Calculated properties

| crystal | space group | functional | calculated Eg [eV] | observed |
|---|---|---|---|---|
| Na₂GeS₃ | P2₁/c, #14 | r2SCAN+rVV10 | 3.04 | - |
| Tl₂ZrTe₃ | P2₁/m, #11 | QSGW | 0.69 | - |
| ordered In₀.₇₅Al₀.₂₅P | P4̄3m, #215 | DD-r2SCANH with spin-orbit coupling | 2.26 | In0.75Al0.25P (alloy, P63mc): band gap = 2.05 eV (nanostructure, 300 K, cathodoluminescence) |
| Ag₂CdSnSe₃S | Cm, #8 | HSE | 0.82 | - |